Computed values

## ZrBrCl [No. 11], ultrathin sheet, 2-layer-thick film
mBEEF results
hole effective mass (harmonic mean over directions): 0.948 m0

## ZnWN2 [No. 194]
r²SCAN+SOC results
electron effective mass: 0.46 m0

## W2CoPt(1 0 0) [No. 139], 3.8 Å thick
EV93 results
mean density of states in a window of roughly ±0.2 eV centred on EF: 1.043 states/eV per atom

## ZrCoNiSn [No. 216], Co-site Pd, on 1 of 8 sublattice sites
DFT-r2SCAN results
remark: doubtful: the cells may be in different spin or electronic states, so their differences needn't come from the stated change
energy of substitution: -3.09 eV

## Cs2TaBr2Cl2I2 [No. 69]
DFT-r2SCAN results
formation energy per atom: -1.62 eV/atom

## L10 CoPt [No. 123], Co-site As, on 1 of 16 sublattice sites
DFT-r2SCAN results
largest local magnetic moment (spin contribution): 2.208 μB

## Ga6PAs5 [No. 6], As-site Te (site 3 of 5), on 1 of 10 sublattice sites
DFT-HSE06 results
calculated maximum gap around the Fermi energy: 1.259 eV
calculated occupied-unoccupied gap: 0.000 eV

## Pd2GeO6 [C2/m], sheet, 3 layers
HLE16 results
E_vac − E_CBM: 8.75 eV

## YCuSi [No. 129], neutral vacancy on the Y sublattice, 24-atom cell, chemical potentials of the pure elements
SevenNet-0 (machine-learned potential) results
E_form: 3.33 eV

## zinc-blende GaN [F-43m], neutral Ga vacancy, 32-atom cell
DFT-PBEsol results
net spin magnetic moment per cell: 3 μB
largest local magnetic moment (spin contribution): 0.449 μB

## Na2Ca2C3O9 [Amm2], Cl substituting for O (site 3 of 4), 11.1% Cl
DFT-HSE06 results
calculated maximum gap around the Fermi energy: 3.199 eV
calculated occupied-unoccupied gap: 3.199 eV
net spin magnetic moment per cell: 1 μB
largest local magnetic moment (spin contribution): 0.219 μB
experiment: undoped Na2Ca2C3O9 (Amm2): optical gap = 6.05 eV (powder, UV cutoff edge in diffuse reflectance)

## Na2LiRhH6 [No. 225], Li-site Pb, on 1 of 4 sublattice sites
DFT-PBEsol results
remark: doubtful
net spin magnetic moment per cell: 0.418 μB
largest local magnetic moment (spin contribution): 0.078 μB